Calculated properties

ordered Cd₀.₅Zn₀.₅S (space group No. 46), biaxially strained by -1.5% in the (100) plane | r2SCAN meta-GGA | hole mass (harmonic mean over directions) 0.435 m_e | energy relative to the unstrained cell 3.804 meV/atom | mean in-plane stress, positive in tension -1.677 GPa
ScBiO₂Te (space group No. 107), biaxially strained by -1% in the (110) plane | PET-OMAD-S (machine-learned potential) (remark: without LO-TO splitting) | highest zone-center phonon frequency 479 cm⁻¹
TlI-type AgCl | DFT (PBEsol) (remark: doubtful: it relaxed to a cell whose proportions differ from the given one's by over 8%) | volume 19 Å³ per atom [measured: AgCl (Fm-3m): volume 21.33 Å³/atom (diffraction)]
MgSn₂O₃, atomically thin sheet, uniaxial strain εxx = +2%, x ∥ shortest lattice vector | HSE06@PBE | computed smallest direct gap 3.229 eV
PbSnBi₂ (space group No. 160), under 2 GPa | DFT-LDA | density of states within about 0.2 eV of the Fermi level 0.510 states/eV per atom | mean Fermi velocity 10.21 10⁵ m/s
GaAl₂SbAs₂ (space group No. 119), under 6 GPa | DFT-LDA | mean electron effective mass 0.32 electron masses
ordered Hf₀.₅Zr₀.₅GeO₄ (space group No. 21) | CHGNet 0.3.0 (machine-learned potential) | shear modulus (Hill average) 41.22 GPa | Young's modulus (Hill average) 114.2 GPa | Poisson's ratio (Hill average) 0.386 | longitudinal speed of sound in a polycrystal 6.134 km/s | transverse speed of sound in a polycrystal 2.648 km/s | elastic Debye temperature 381.0 K
NbMo2ReS8 (space group P-6m2), +1.6% biaxial strain in the (0001) plane | PBE+D3(BJ) | lattice constant a 3.254 Å | lattice constant c 23.63 Å | density 5.575 g/cm³ | mean distance to the nearest neighbour 2.422 Å | shortest distance from S to its first shell of neighbours 2.389 Å | longest distance from S to its first shell of neighbours 2.455 Å